Relaxed structures from a DFT study of Ti on Zn's site in ZnS (F-43m)

They can include metastable forms and reference structures, such as a clean host or a free molecule. Learned potentials proposed many of the starting structures, and made any amorphous part.

A periodic cell (S27TiZn26, charge +1, atomic moments summing to 0.9 μB), relaxed in HSE06:
54
Lattice="-8.0852 0 8.0852 0 8.0852 8.0852 -8.0852 8.0852 0" pbc="T T T"
Zn -2.719 2.728 0.037
Zn -5.34 5.353 0.036
Zn -2.735 0.043 2.731
Zn -5.395 2.707 2.701
Zn -0.023 2.725 2.716
Zn -8.068 5.367 2.724
Zn -2.692 5.395 2.704
Zn -5.358 8.068 2.724
S -4.042 4.043 4.043
S -6.745 6.741 4.038
S -9.425 9.432 4.044
Zn -5.352 0.042 5.353
Zn -8.063 2.722 5.371
Zn -2.692 2.707 5.384
Zn -10.771 5.403 5.4
Zn -5.394 5.395 5.379
Zn -0.019 5.368 5.36
Zn -8.085 8.092 5.399
Zn -2.723 8.067 5.365
Zn -5.396 10.776 5.4
S -6.744 4.05 6.735
S -9.43 6.74 6.738
S -4.056 6.739 6.734
S -12.115 9.434 6.737
S -6.74 9.432 6.74
S -9.425 12.127 6.737
Zn -5.364 2.731 8.047
Zn -2.745 5.354 8.046
Zn -8.085 5.409 8.085
Zn -10.769 8.092 8.084
Zn -5.402 8.093 8.085
Zn -8.085 10.777 8.085
Ti -8.078 16.121 8.092
S -9.425 4.049 9.436
S -12.114 6.739 9.437
S -6.738 6.74 9.433
S -14.801 9.435 9.422
S -9.429 9.432 9.432
S -4.055 9.435 9.435
S -12.134 12.12 9.44
S -6.744 12.128 9.433
S -9.49 14.805 9.441
Zn -5.399 5.403 10.77
Zn -8.085 8.092 10.77
Zn -10.773 10.777 10.77
S -9.424 6.742 12.132
S -12.125 9.443 12.13
S -6.744 9.432 12.128
S -14.811 12.122 12.127
S -9.443 12.121 12.131
S -12.127 14.813 12.129
S -9.447 9.427 14.842
S -12.118 12.118 14.816
S -14.767 14.803 14.815

A periodic cell (S27TiZn26, atomic moments summing to 1.6 μB), relaxed in HSE06:
54
Lattice="-8.0852 0 8.0852 0 8.0852 8.0852 -8.0852 8.0852 0" pbc="T T T"
Zn -2.71 0.005 2.709
Zn -5.39 2.701 2.694
Zn -8.086 5.377 2.715
S -4.043 4.042 4.044
S -6.735 6.736 4.042
S -9.433 9.431 4.043
Zn -5.375 0.005 5.375
Zn -8.085 2.712 5.378
Zn -2.695 2.701 5.39
Zn -10.778 5.398 5.392
Zn -5.391 5.396 5.391
Zn -8.085 8.09 5.389
Zn -5.393 10.784 5.392
S -6.736 4.041 6.737
S -9.432 6.739 6.739
S -4.04 6.737 6.737
S -12.127 9.432 6.736
S -6.738 9.43 6.739
S -9.432 12.129 6.738
Zn -10.792 2.714 8.088
Zn -5.377 2.714 8.084
Zn -13.455 5.376 8.085
Zn -8.084 5.397 8.084
Zn -2.715 5.378 8.085
Zn -10.782 8.092 8.085
Zn -5.39 8.09 8.086
Zn -8.085 10.787 8.085
Ti -8.082 16.148 8.088
S -9.431 4.044 9.434
S -12.128 6.736 9.435
S -6.738 6.738 9.434
S -9.43 9.43 9.432
S -4.042 9.431 9.434
S -12.128 12.124 9.439
S -6.737 12.129 9.434
S -14.775 9.483 9.48
S -9.488 14.765 9.488
Zn -8.087 2.714 10.793
Zn -10.781 5.395 10.78
Zn -5.391 5.398 10.778
Zn -13.459 8.093 10.795
Zn -8.085 8.092 10.782
Zn -10.778 10.783 10.778
S -9.432 6.735 12.128
S -12.127 9.441 12.13
S -6.734 9.433 12.129
S -14.817 12.124 12.125
S -9.439 12.123 12.131
S -12.126 14.819 12.128
Zn -8.085 5.377 13.456
Zn -10.793 8.092 13.46
S -9.479 9.481 14.779
S -12.123 12.122 14.817
S -14.766 14.765 14.769

A periodic cell (S27TiZn26, charge -2), relaxed in HSE06:
54
Lattice="-8.0852 0 8.0852 0 8.0852 8.0852 -8.0852 8.0852 0" pbc="T T T"
Zn -2.77 2.776 0.024
Zn -2.657 0.017 2.65
Zn -5.41 2.767 2.688
Zn -0.026 2.781 2.774
Zn -5.35 8.096 2.77
S -4.041 4.095 4.04
S -6.752 6.75 4.034
S -9.455 9.472 4.063
Zn -2.691 2.762 5.406
Zn -5.416 5.444 5.407
Zn -8.087 8.107 5.38
Zn -2.767 8.098 5.359
Zn -7.609 2.046 5.956
S -6.734 4.191 6.728
S -9.438 6.757 6.726
S -4.048 6.752 6.744
S -12.044 9.398 6.661
S -6.731 9.464 6.725
S -9.416 12.186 6.736
Zn -5.919 2.125 7.666
Ti -7.959 0.229 7.976
Zn -13.474 5.434 8.053
Zn -8.068 5.431 8.062
Zn -10.758 8.125 8.075
Zn -5.389 8.11 8.083
Zn -8.083 10.822 8.079
Zn -10.817 13.481 8.156
S -12.179 12.046 9.313
S -9.437 4.079 9.438
S -12.125 6.774 9.43
S -6.732 6.758 9.435
S -9.427 9.467 9.424
S -6.741 12.189 9.416
S -9.393 14.877 9.38
S -4.068 9.472 9.453
S -14.809 9.482 9.71
Zn -13.397 13.43 10.668
Zn -10.774 5.437 10.775
Zn -8.081 8.124 10.756
Zn -10.763 10.953 10.756
Zn -8.175 13.481 10.806
S -6.657 9.391 12.037
S -12.043 14.768 12.041
S -9.43 6.775 12.129
S -12.099 9.499 12.105
S -14.797 12.197 12.132
S -9.319 12.041 12.17
Zn -10.669 13.425 13.385
Zn -13.376 16.132 13.378
Zn -8.053 5.442 13.48
Zn -13.456 10.819 13.456
S -14.736 14.829 14.744
S -9.7 9.47 14.821
S -12.124 12.193 14.795

A periodic cell (S27TiZn26, charge -4), relaxed in HSE06:
54
Lattice="-8.0852 0 8.0852 0 8.0852 8.0852 -8.0852 8.0852 0" pbc="T T T"
Zn -2.046 2.042 0.623
S -4.079 4.093 4.008
S -6.776 6.788 3.975
S -9.473 9.457 4.042
Zn -5.452 5.474 5.338
Zn -2.724 2.739 5.365
Zn -8.104 8.114 5.368
Zn -7.447 2.034 6.041
Zn -2.03 7.456 6.054
S -6.722 4.17 6.73
S -9.48 6.764 6.689
S -12.129 9.455 6.701
S -6.757 9.479 6.694
S -9.459 12.143 6.713
S -4.157 6.714 6.762
Zn -8.126 5.443 8.044
Zn -5.483 2.674 8.064
Zn -2.697 5.455 8.104
Zn -10.8 8.113 8.068
Zn -5.437 8.13 8.056
Zn -8.107 10.807 8.065
S -9.442 4.173 9.448
S -12.195 6.787 9.394
S -6.766 6.759 9.405
S -14.846 9.409 9.409
S -9.476 9.479 9.416
S -12.149 12.115 9.416
S -6.782 12.195 9.391
S -9.43 14.849 9.414
S -4.165 9.427 9.47
Zn -8.114 2.669 10.681
Zn -10.834 5.474 10.721
Zn -8.116 8.127 10.736
Zn -2.701 8.079 10.724
Zn -5.45 10.856 10.72
Zn -5.407 5.389 10.763
Zn -13.464 8.239 10.79
Zn -8.215 13.486 10.784
Zn -10.824 10.836 10.897
S -9.405 6.707 12.016
S -6.697 9.423 12.003
S -14.836 12.108 12.1
S -12.138 14.81 12.122
S -12.093 9.396 12.162
S -9.381 12.109 12.152
Zn -13.358 10.835 13.431
Zn -10.816 13.361 13.44
Zn -8.062 5.442 13.468
Zn -5.453 8.077 13.477
S -9.788 9.801 14.452
S -14.847 14.84 14.826
S -12.101 12.106 14.877
Ti -8.473 8.482 15.782
Zn -13.471 13.482 16.042

A periodic cell (S27TiZn26, charge -3, atomic moments summing to 2 μB), relaxed in HSE06:
54
Lattice="-8.0852 0 8.0852 0 8.0852 8.0852 -8.0852 8.0852 0" pbc="T T T"
Zn -2.762 2.768 0.009
Zn -5.4 2.761 2.674
Zn -5.383 8.093 2.738
Zn -0.013 2.773 2.765
S -4.039 4.096 4.039
S -6.758 6.745 4.026
S -9.456 9.464 4.048
Zn -2.676 2.76 5.397
Zn -5.413 5.465 5.409
Zn -8.086 8.108 5.371
Zn -2.743 8.099 5.382
Zn -7.618 2.062 5.939
S -6.718 4.216 6.733
S -9.436 6.757 6.725
S -12.015 9.398 6.654
S -6.728 9.459 6.727
S -9.426 12.188 6.743
S -4.03 6.748 6.753
Zn -5.93 2.08 7.634
Ti -7.95 0.251 7.967
Zn -13.496 5.448 8.052
Zn -8.064 5.432 8.062
Zn -10.757 8.122 8.078
Zn -5.375 8.108 8.084
Zn -8.082 10.826 8.077
Zn -10.803 13.496 8.2
S -12.184 12.046 9.329
S -9.439 4.079 9.438
S -12.125 6.772 9.427
S -6.729 6.76 9.436
S -9.427 9.472 9.426
S -6.746 12.186 9.423
S -9.373 14.879 9.372
S -4.05 9.465 9.454
S -14.787 9.513 9.713
Zn -13.396 13.428 10.686
Zn -10.732 16.141 10.728
Zn -10.771 5.441 10.77
Zn -8.084 8.122 10.757
Zn -10.777 10.947 10.775
Zn -8.205 13.491 10.799
S -6.653 9.394 12.013
S -9.43 6.773 12.128
S -12.099 9.474 12.098
S -14.8 12.192 12.134
S -12.068 14.78 12.068
S -9.328 12.04 12.183
Zn -13.443 10.81 13.441
Zn -10.688 13.423 13.39
Zn -13.427 16.14 13.426
Zn -8.053 5.45 13.495
S -9.704 9.5 14.794
S -12.133 12.188 14.799
S -14.752 14.804 14.754

A periodic cell (S27TiZn26, charge -1, atomic moments summing to 2 μB), relaxed in HSE06:
54
Lattice="-8.0852 0 8.0852 0 8.0852 8.0852 -8.0852 8.0852 0" pbc="T T T"
Zn -2.724 2.725 0.026
Zn -8.089 5.407 2.682
S -4.037 4.031 4.049
S -6.728 6.729 4.048
S -9.427 9.429 4.042
Zn -8.054 2.721 5.364
Zn -5.389 5.39 5.399
Zn -2.709 8.033 5.374
Zn -8.08 8.087 5.384
Zn -10.771 10.775 5.4
S -6.718 4.033 6.749
S -9.427 6.734 6.745
S -12.13 9.43 6.742
S -6.731 9.426 6.743
S -9.428 12.125 6.743
S -4.041 6.711 6.755
Zn -8.083 5.381 8.086
Zn -10.788 8.088 8.09
Zn -5.379 8.086 8.089
Zn -13.48 10.763 8.127
Zn -8.08 10.791 8.09
Zn -10.75 13.487 8.126
S -12.124 6.729 9.442
S -6.735 6.731 9.435
S -9.427 9.427 9.438
S -12.119 12.12 9.442
S -6.727 12.119 9.444
S -9.421 4.034 9.45
S -14.798 9.429 9.46
S -4.031 9.414 9.451
S -9.421 14.803 9.451
Zn -10.774 5.389 10.78
Zn -13.483 8.097 10.774
Zn -8.081 8.087 10.79
Zn -16.13 10.765 10.777
Zn -10.778 10.782 10.801
Zn -5.385 10.768 10.783
Zn -13.467 13.472 10.788
Zn -10.749 16.131 10.774
S -9.415 6.71 12.126
S -12.128 9.42 12.127
S -6.717 9.414 12.136
S -14.812 12.12 12.135
S -9.423 12.139 12.121
S -12.122 14.82 12.133
Zn -13.455 10.782 13.477
Zn -16.131 13.486 13.503
Zn -10.777 13.468 13.477
Zn -13.482 16.131 13.506
S -9.617 9.606 14.639
S -12.136 12.142 14.832
S -14.808 14.804 14.833
Ti -8.252 8.253 16.003
Zn -13.492 13.494 16.165

A periodic cell (S27TiZn26, charge -2, atomic moments summing to 1.5 μB), relaxed in HSE06:
54
Lattice="-8.0852 0 8.0852 0 8.0852 8.0852 -8.0852 8.0852 0" pbc="T T T"
Zn -2.719 2.716 0.032
Zn -8.089 5.408 2.682
S -4.038 4.032 4.046
S -6.724 6.725 4.045
S -9.426 9.425 4.049
Zn -8.048 2.714 5.368
Zn -5.391 5.385 5.402
Zn -2.715 8.02 5.369
Zn -8.073 8.083 5.387
Zn -10.774 10.776 5.397
S -9.432 6.734 6.739
S -12.123 9.424 6.744
S -6.728 9.435 6.74
S -9.427 12.123 6.742
S -6.722 4.031 6.755
S -4.044 6.707 6.758
Zn -8.084 5.387 8.086
Zn -10.784 8.084 8.097
Zn -5.385 8.084 8.087
Zn -13.481 10.758 8.122
Zn -8.078 10.793 8.092
Zn -10.748 13.489 8.123
S -9.416 4.03 9.447
S -12.127 6.726 9.445
S -6.728 6.725 9.441
S -9.431 9.435 9.442
S -4.036 9.409 9.449
S -12.121 12.122 9.435
S -6.725 12.123 9.447
S -9.417 14.807 9.447
S -14.792 9.43 9.465
Zn -10.77 5.385 10.777
Zn -13.478 8.097 10.779
Zn -8.083 8.083 10.784
Zn -16.134 10.759 10.776
Zn -10.779 10.79 10.803
Zn -5.384 10.764 10.784
Zn -13.463 13.471 10.792
Zn -10.746 16.136 10.771
S -9.413 6.707 12.124
S -12.126 9.423 12.128
S -6.72 9.409 12.131
S -14.819 12.121 12.135
S -9.417 12.139 12.124
S -12.12 14.831 12.136
Zn -13.452 10.789 13.476
Zn -16.133 13.489 13.505
Zn -10.779 13.466 13.476
Zn -13.487 16.136 13.509
S -9.633 9.61 14.62
S -12.133 12.142 14.839
S -14.812 14.808 14.837
Ti -8.262 8.282 15.995
Zn -13.492 13.495 16.166

A periodic cell (S27TiZn26, charge +2), relaxed in DD-RSH-CAM:
54
Lattice="-8.0852 0 8.0852 0 8.0852 8.0852 -8.0852 8.0852 0" pbc="T T T"
Zn -2.735 2.734 0.046
Zn -5.374 5.373 0.022
Zn -2.723 0.032 2.724
Zn -5.389 2.703 2.696
Zn -0.038 2.728 2.729
Zn -8.059 5.367 2.716
Zn -5.375 8.062 2.714
S -4.04 4.04 4.043
S -6.747 6.74 4.041
S -9.428 9.423 4.045
Zn -5.3 0.085 5.288
Zn -8.059 2.717 5.372
Zn -2.697 2.699 5.391
Zn -10.771 5.395 5.4
Zn -5.387 5.386 5.388
Zn -0.018 5.375 5.375
Zn -8.085 8.086 5.4
Zn -2.711 8.065 5.376
Zn -5.396 10.771 5.395
S -6.748 4.037 6.749
S -9.434 6.733 6.74
S -4.039 6.743 6.747
S -6.739 9.43 6.741
S -9.421 12.134 6.748
S -12.121 9.427 6.751
Zn -5.365 2.72 8.052
Zn -8.087 5.401 8.089
Zn -2.718 5.368 8.06
Zn -10.767 8.085 8.089
Zn -5.401 8.086 8.086
Zn -8.088 10.769 8.086
Ti -8.071 16.136 8.084
S -9.43 4.041 9.433
S -12.138 6.747 9.427
S -6.739 6.734 9.437
S -14.887 9.392 9.379
S -9.437 9.432 9.44
S -4.045 9.421 9.432
S -12.13 12.121 9.441
S -6.748 12.132 9.423
S -9.402 14.864 9.399
Zn -10.783 5.398 10.782
Zn -5.4 5.394 10.771
Zn -8.09 8.082 10.769
Zn -10.776 10.777 10.777
S -9.427 6.745 12.141
S -12.128 9.435 12.131
S -6.755 9.434 12.119
S -14.813 12.125 12.134
S -9.44 12.121 12.133
S -12.115 14.798 12.116
S -12.133 12.126 14.815
S -14.826 14.894 14.83
S -9.376 9.388 14.902

A periodic cell (S27TiZn26, charge +1, atomic moments summing to 0.9 μB), relaxed in DD-RSH-CAM:
54
Lattice="-8.0852 0 8.0852 0 8.0852 8.0852 -8.0852 8.0852 0" pbc="T T T"
Zn -2.711 2.711 0.015
Zn -5.375 5.378 0.011
Zn -2.711 0.022 2.712
Zn -5.39 2.699 2.695
Zn -0.016 2.718 2.711
Zn -8.071 5.376 2.712
Zn -5.378 8.077 2.705
S -4.041 4.043 4.044
S -6.739 6.744 4.041
S -9.428 9.43 4.043
Zn -5.375 0.014 5.373
Zn -8.07 2.711 5.376
Zn -2.699 2.695 5.392
Zn -10.777 5.396 5.391
Zn -5.389 5.393 5.391
Zn -0.01 5.379 5.374
Zn -8.086 8.089 5.398
Zn -2.706 8.077 5.377
Zn -5.394 10.78 5.392
S -6.737 4.042 6.742
S -9.434 6.737 6.739
S -4.035 6.744 6.743
S -12.133 9.424 6.743
S -6.735 9.434 6.739
S -9.428 12.13 6.74
Zn -5.375 2.709 8.071
Zn -8.086 5.395 8.085
Zn -2.708 5.378 8.071
Zn -10.777 8.088 8.085
Zn -5.393 8.088 8.086
Zn -8.085 10.779 8.084
Ti -8.079 16.149 8.09
S -9.432 4.043 9.429
S -12.133 6.742 9.428
S -6.735 6.736 9.433
S -9.433 9.434 9.434
S -4.039 9.43 9.429
S -14.832 9.454 9.438
S -12.126 12.126 9.437
S -6.739 12.131 9.427
S -9.437 14.806 9.456
Zn -10.78 5.393 10.78
Zn -5.395 5.392 10.779
Zn -8.084 8.087 10.774
Zn -10.777 10.781 10.78
S -9.429 6.742 12.131
S -12.127 9.439 12.128
S -6.738 9.428 12.129
S -14.819 12.126 12.13
S -9.435 12.126 12.13
S -12.126 14.818 12.126
S -9.42 9.448 14.823
S -12.126 12.126 14.818
S -14.817 14.808 14.803

A periodic cell (S27TiZn26, atomic moments summing to 1.7 μB), relaxed in DD-RSH-CAM:
54
Lattice="-8.0852 0 8.0852 0 8.0852 8.0852 -8.0852 8.0852 0" pbc="T T T"
Zn -5.385 5.389 0.006
Zn -5.39 2.696 2.696
Zn -8.082 5.387 2.702
Zn -5.383 8.083 2.705
S -4.041 4.041 4.042
S -6.737 6.737 4.046
S -9.433 9.432 4.041
Zn -5.383 0.005 5.383
Zn -8.082 2.709 5.382
Zn -2.695 2.697 5.39
Zn -10.781 5.393 5.393
Zn -5.389 5.39 5.389
Zn -0.004 5.387 5.383
Zn -8.085 8.091 5.392
Zn -2.705 8.084 5.382
S -6.737 4.046 6.739
S -9.43 6.738 6.737
S -4.045 6.737 6.739
S -12.126 9.433 6.739
S -6.736 9.432 6.739
S -9.432 12.128 6.741
Zn -10.787 2.705 8.082
Zn -5.382 2.707 8.083
Zn -8.087 5.395 8.086
Zn -2.703 5.387 8.085
Zn -10.776 8.088 8.084
Zn -5.392 8.089 8.088
Zn -8.086 10.777 8.086
Ti -8.079 16.159 8.087
S -9.431 4.04 9.435
S -12.124 6.739 9.434
S -6.737 6.737 9.432
S -9.432 9.431 9.433
S -4.039 9.434 9.434
S -12.126 12.128 9.435
S -6.739 12.127 9.433
S -14.768 9.486 9.484
S -9.483 14.77 9.484
Zn -10.779 5.391 10.78
Zn -5.391 5.395 10.781
Zn -8.084 8.088 10.776
Zn -2.702 8.084 10.786
Zn -16.168 10.789 10.789
Zn -10.779 10.781 10.78
S -9.432 6.739 12.126
S -12.127 9.435 12.129
S -6.738 9.432 12.129
S -14.822 12.13 12.13
S -9.434 12.129 12.128
S -12.127 14.824 12.131
Zn -13.477 10.783 13.475
S -9.48 9.484 14.77
S -12.132 12.129 14.825
S -14.768 14.77 14.769

A periodic cell (S27TiZn26, charge -1, atomic moments summing to 2.1 μB), relaxed in DD-RSH-CAM with forces of up to 0.11 eV/Å left:
54
Lattice="-8.0852 0 8.0852 0 8.0852 8.0852 -8.0852 8.0852 0" pbc="T T T"
Zn -2.701 2.706 0.015
Zn -5.386 2.698 2.698
Zn -8.091 5.395 2.696
Zn -10.77 8.077 2.693
S -4.034 4.039 4.05
S -6.729 6.731 4.047
S -9.429 9.432 4.05
Zn -8.079 2.704 5.392
Zn -5.387 5.391 5.394
Zn -8.081 8.085 5.389
Zn -2.696 8.07 5.39
Zn -10.778 10.779 5.395
S -6.726 4.044 6.743
S -9.427 6.734 6.741
S -4.043 6.724 6.742
S -12.124 9.429 6.742
S -6.733 9.431 6.741
S -9.43 12.124 6.738
Zn -8.084 5.388 8.087
Zn -10.775 8.087 8.086
Zn -5.384 8.083 8.079
Zn -13.478 10.779 8.095
Zn -8.087 10.782 8.085
Zn -10.772 13.482 8.091
Zn -5.39 13.474 8.084
S -9.43 4.044 9.448
S -12.124 6.736 9.438
S -6.732 6.735 9.434
S -9.429 9.431 9.441
S -4.042 9.426 9.443
S -12.123 12.125 9.432
S -6.736 12.123 9.441
S -14.776 9.462 9.481
S -9.457 14.779 9.475
Zn -10.78 5.396 10.782
Zn -13.477 8.089 10.781
Zn -8.084 8.084 10.784
Zn -16.161 10.778 10.778
Zn -10.78 10.787 10.79
Zn -13.475 13.47 10.782
S -9.43 6.729 12.123
S -12.12 9.429 12.133
S -6.73 9.432 12.129
S -14.825 12.124 12.133
S -9.425 12.125 12.133
S -12.121 14.821 12.13
Zn -8.079 5.402 13.48
Zn -13.468 10.784 13.474
Zn -10.776 13.467 13.475
Zn -13.477 16.161 13.479
S -9.552 9.541 14.712
S -12.121 12.125 14.829
S -14.772 14.773 14.795
Ti -8.169 8.169 16.074

A periodic cell (S27TiZn26, charge -2), relaxed in DD-RSH-CAM with forces of up to 0.13 eV/Å left:
54
Lattice="-8.0852 0 8.0852 0 8.0852 8.0852 -8.0852 8.0852 0" pbc="T T T"
Zn -2.679 0.007 2.683
Zn -5.391 2.712 2.689
S -4.038 4.061 4.036
S -6.725 6.757 4.033
S -9.426 9.469 4.047
Zn -2.688 2.709 5.384
Zn -5.398 5.403 5.395
Zn -8.084 8.092 5.385
Zn -7.626 1.987 5.975
S -6.744 4.168 6.712
S -9.432 6.758 6.735
S -4.046 6.755 6.717
S -12.019 9.382 6.665
S -6.732 9.46 6.726
S -9.421 12.149 6.72
Zn -5.865 2.116 7.645
Ti -7.971 0.237 8.015
Zn -10.92 2.839 8.085
Zn -8.078 5.395 8.077
Zn -2.703 5.403 8.092
Zn -10.766 8.104 8.093
Zn -5.383 8.096 8.078
Zn -8.092 10.789 8.089
S -12.175 12.076 9.269
S -9.447 4.073 9.44
S -12.134 6.761 9.432
S -6.738 6.761 9.425
S -4.057 9.466 9.436
S -6.728 12.149 9.418
S -9.394 14.878 9.39
S -9.454 9.481 9.452
S -14.807 9.543 9.701
Zn -5.257 5.39 10.641
Zn -10.783 5.404 10.779
Zn -13.46 8.106 10.808
Zn -8.095 8.102 10.77
Zn -10.775 11.06 10.775
Zn -8.102 13.483 10.786
Zn -8.086 2.84 10.91
S -6.687 9.394 12.029
S -9.44 6.757 12.13
S -12.084 9.508 12.089
S -14.751 12.239 12.131
S -12.088 14.825 12.076
S -9.284 12.079 12.169
Zn -10.647 13.48 13.332
Zn -8.077 5.403 13.472
Zn -10.806 8.105 13.461
Zn -5.393 8.084 13.468
Zn -13.466 10.79 13.461
S -12.133 12.238 14.743
S -14.792 14.791 14.79
S -9.713 9.493 14.862
Zn -13.478 13.485 16.159

A periodic cell (S27TiZn26, charge -4), relaxed in DD-RSH-CAM:
54
Lattice="-8.0852 0 8.0852 0 8.0852 8.0852 -8.0852 8.0852 0" pbc="T T T"
Zn -2.098 2.094 0.596
S -6.758 6.846 3.949
S -4.112 4.101 4.059
S -9.457 9.436 4.052
Zn -2.707 2.705 5.375
Zn -5.521 5.52 5.371
Zn -8.093 8.092 5.391
Zn -7.495 2.077 5.993
Zn -2.086 7.488 5.994
S -9.465 6.722 6.692
S -12.105 9.433 6.714
S -6.727 9.46 6.695
S -9.448 12.106 6.719
S -6.706 4.147 6.754
S -4.156 6.693 6.769
Zn -5.4 2.691 8.075
Zn -8.108 5.397 8.085
Zn -2.692 5.403 8.085
Zn -10.776 8.076 8.083
Zn -5.398 8.105 8.085
Zn -8.083 10.774 8.079
S -14.836 9.391 9.3
S -6.752 6.741 9.414
S -12.226 6.814 9.406
S -9.462 9.46 9.431
S -12.123 12.117 9.439
S -6.827 12.222 9.406
S -9.463 14.884 9.362
S -9.478 4.192 9.494
S -4.19 9.456 9.512
Zn -8.111 2.572 10.619
Zn -5.399 5.387 10.779
Zn -10.912 5.512 10.763
Zn -8.097 8.092 10.767
Zn -2.699 8.09 10.752
Zn -13.47 8.354 10.768
Zn -5.516 10.911 10.763
Zn -8.23 13.605 10.774
Zn -10.774 10.895 10.918
S -9.404 6.677 12.021
S -6.685 9.398 12.014
S -12.033 9.391 12.144
S -14.853 12.062 12.057
S -9.292 12.124 12.15
S -12.126 14.805 12.115
Zn -13.342 10.808 13.367
Zn -10.797 13.336 13.369
Zn -16.156 13.477 13.47
Zn -13.497 16.159 13.488
S -9.829 9.818 14.432
S -12.129 12.127 14.838
S -14.861 14.833 14.819
Ti -8.513 8.495 15.744
Zn -13.48 13.473 16.118

A periodic cell (S27TiZn26, charge -3, atomic moments summing to 2.2 μB), relaxed in DD-RSH-CAM with forces of up to 0.10 eV/Å left:
54
Lattice="-8.0852 0 8.0852 0 8.0852 8.0852 -8.0852 8.0852 0" pbc="T T T"
Zn -2.684 0.002 2.686
Zn -5.395 2.708 2.686
S -4.048 4.049 4.045
S -6.731 6.752 4.035
S -9.432 9.462 4.049
Zn -10.638 5.392 5.253
Zn -5.393 0.003 5.393
Zn -2.69 2.71 5.391
Zn -5.395 5.41 5.393
Zn -8.087 8.093 5.383
Zn -7.634 2.116 5.876
S -6.723 4.198 6.738
S -9.432 6.756 6.739
S -4.039 6.755 6.729
S -12.013 9.377 6.676
S -6.732 9.453 6.732
S -9.42 12.142 6.733
Zn -5.875 2.115 7.635
Ti -7.995 0.251 8.001
Zn -10.917 2.838 8.086
Zn -13.475 5.399 8.076
Zn -8.084 5.406 8.083
Zn -10.769 8.092 8.097
Zn -5.385 8.094 8.088
Zn -8.092 10.78 8.096
Zn -10.786 13.483 8.102
S -12.173 12.069 9.276
S -9.442 4.067 9.442
S -12.138 6.752 9.437
S -6.741 6.756 9.432
S -4.047 9.461 9.433
S -6.73 12.147 9.418
S -9.399 14.866 9.398
S -9.461 9.472 9.455
S -14.8 9.554 9.701
Zn -5.257 5.392 10.637
Zn -10.785 5.402 10.784
Zn -13.464 8.102 10.806
Zn -8.099 8.099 10.763
Zn -10.774 11.047 10.774
Zn -8.103 13.482 10.784
Zn -8.087 2.837 10.915
S -6.676 9.375 12.014
S -9.435 6.754 12.136
S -12.083 9.497 12.084
S -14.744 12.236 12.137
S -12.093 14.817 12.092
S -9.272 12.062 12.178
Zn -8.081 5.394 13.474
Zn -10.806 8.102 13.463
Zn -13.46 10.781 13.458
S -12.136 12.237 14.741
S -9.701 9.547 14.806
S -14.793 14.783 14.787

A periodic cell (S27TiZn26, charge -2, atomic moments summing to 1.5 μB), relaxed in DD-RSH-CAM:
54
Lattice="-8.0852 0 8.0852 0 8.0852 8.0852 -8.0852 8.0852 0" pbc="T T T"
Zn -2.698 2.699 0.013
Zn -5.387 2.691 2.699
Zn -8.087 5.394 2.699
Zn -2.694 5.392 2.698
Zn -10.768 8.077 2.693
Zn -5.389 8.088 2.698
S -4.038 4.037 4.047
S -6.731 6.734 4.047
S -9.426 9.433 4.047
Zn -8.077 2.701 5.387
Zn -2.695 2.695 5.39
Zn -10.774 5.387 5.393
Zn -5.39 5.391 5.392
Zn -13.475 8.083 5.397
Zn -8.084 8.085 5.392
Zn -2.699 8.068 5.386
S -6.728 4.04 6.742
S -9.426 6.733 6.745
S -4.047 6.726 6.743
S -12.122 9.433 6.746
S -6.731 9.429 6.742
S -9.432 12.119 6.741
Zn -8.082 5.388 8.089
Zn -10.778 8.086 8.087
Zn -5.387 8.084 8.087
Zn -13.482 10.779 8.097
Zn -8.08 10.783 8.086
Zn -10.774 13.484 8.091
S -9.43 4.04 9.445
S -12.125 6.731 9.438
S -6.734 6.734 9.439
S -9.428 9.433 9.436
S -4.04 9.424 9.444
S -12.121 12.122 9.432
S -6.73 12.123 9.443
S -14.775 9.457 9.483
S -9.45 14.781 9.473
Zn -8.086 8.087 10.781
Zn -16.159 10.781 10.776
Zn -10.78 10.78 10.788
Zn -13.472 13.472 10.779
S -9.426 6.727 12.125
S -12.122 9.432 12.134
S -6.731 9.427 12.129
S -14.822 12.126 12.133
S -9.428 12.125 12.133
S -12.122 14.824 12.131
Zn -13.469 10.782 13.475
Zn -16.165 13.483 13.485
S -9.558 9.544 14.699
S -12.118 12.123 14.828
S -14.778 14.781 14.8
Ti -8.18 8.189 16.068
Zn -13.474 13.474 16.166
